Computed values

monoclinic InSe, free-standing 2D crystal, 1 layer by HSE06@PBE => ionization energy 5.83 eV
GaAlO3 (R-3), (0001) surface, 8.9 Å film by HSE06@PBE => ionization energy 7.88 eV
ordered Mg0.5Zn0.5Se (10-10) (P6_3mc, No. 186), 3.5 Å film by HSE => ionization energy 6.58 eV
ZnSiN2 (11-20) (R3m, No. 160), 9.1 Å film by HSE06@PBE => ionization energy 6.30 eV
BiSbS2I2 (Pmc2_1, No. 26), free-standing 2D crystal, 1 layer by HSE => ionization energy 6.76 eV
LaYO3 (010) (P2_1/m, No. 11), 5.7 Å film by PBE0@PBE => ionization energy 5.45 eV
columbite TiO2 (001), 7.3 Å film by LDA => ionization energy 6.91 eV; vs expt.: TiO2 (P42/mnm): ionisation energy 7.36 eV (single crystal, (001) face, photoelectron spectroscopy)
monoclinic AlNbO4 (100), 5.8 Å film by GGA-PBEsol => ionization energy 7.58 eV